DFT results

- Fe1 Li1 Pt6 (Fm-3m): r²SCAN magnetic moment per atom 0.5 μB/atom
- Fe4 Hf1 Ti3 (P4/mmm): r²SCAN magnetic moment per atom 0.0 μB/atom
- Ag1 Cs2 Cu1 F6 (I4/mmm): r²SCAN magnetic moment per atom 0.0 μB/atom
- Eu5 S12 Sn3 (Pmc21): r²SCAN magnetic moment per atom 1.6 μB/atom
- Ca2 I1 O6 Os1 (C2/m): r²SCAN magnetic moment per atom 0.0 μB/atom
- Cr2 Ga1 Se8 V2 (Imm2): r²SCAN magnetic moment per atom 0.7 μB/atom
- Gd2 S6 Y3 (C2/m): r²SCAN magnetic moment per atom 0.0 μB/atom
- In3 Pd1 Rh1 Ti3 (P-6): r²SCAN magnetic moment per atom 0.0 μB/atom
- NpH2Cl8 (C2/m): r2SCAN+rVV10 magnetic moment per atom 0.1 μB/atom
- Au2 Ba8 In1 (C2/m): r²SCAN magnetic moment per atom 0.0 μB/atom
- CsFeScSe3 (Cmcm): r2SCAN+rVV10 magnetic moment per atom 0.0 μB/atom
- Pt6 Rh1 Ru1 (C2/m): r²SCAN magnetic moment per atom 0.3 μB/atom
- Cr1 Fe1 (P4/nmm): r²SCAN magnetic moment per atom 1.4 μB/atom; vs experimental value: Fe0.5Cr0.5 (alloy, Im-3m): saturation moment per atom = 0.93 μB (saturation magnetisation at 0 K)
- Ba3 Fe2 O9 Pd1 (P-3m1): r2SCAN+U magnetic moment per atom 0.0 μB/atom
- Co4 Cu3 La1 O12 (Im-3): r2SCAN+U magnetic moment per atom 0.0 μB/atom
- Ga1 Sb2 Sc5 (I4/mcm): r²SCAN magnetic moment per atom 0.5 μB/atom
- Na2 Np1 O6 Sr3 (C2/m): r²SCAN magnetic moment per atom 0.0 μB/atom
- Ag2 Cu1 F6 Tl1 (P-1): r2SCAN+U magnetic moment per atom 0.0 μB/atom
- C4 Sc8 Zn1 (C2/m): r²SCAN magnetic moment per atom 0.1 μB/atom
- I8 Mn1 Rb1 Sn2 (P-1): r2SCAN+U+rVV10 magnetic moment per atom 0.0 μB/atom
- Cr1 F5 In2 (P-1): r2SCAN+U magnetic moment per atom 0.4 μB/atom
- Fe1 K1 Rh1 S3 (P21/m): r²SCAN magnetic moment per atom 0.0 μB/atom
- Am1 O4 P1 (P21/c): r²SCAN magnetic moment per atom 1.0 μB/atom
- Co2 Sc1 Zn4 (I4/mmm): r²SCAN magnetic moment per atom 0.0 μB/atom
- Co3Zn22 (C2/m): r²SCAN magnetic moment per atom 0.0 μB/atom
- Br8 I2 K1 U1 (P-1): r2SCAN+rVV10 magnetic moment per atom 0.1 μB/atom
- Cl4 F2 K2 Nb1 (C2/m): r2SCAN+rVV10 magnetic moment per atom 0.0 μB/atom
- F1 Fe1 O1 (P21): r2SCAN+U magnetic moment per atom 0.0 μB/atom
- F8 Na3 Tc1 (Pm-3m): r²SCAN magnetic moment per atom 0.0 μB/atom
- VMn5Co6 (Cmmm): r²SCAN magnetic moment per atom 1.8 μB/atom
- Na3Ca2PuO6 (C2/m): r2SCAN+U magnetic moment per atom 0.2 μB/atom
- Ni5 Pt2 Sb1 (Fmmm): r²SCAN magnetic moment per atom 0.3 μB/atom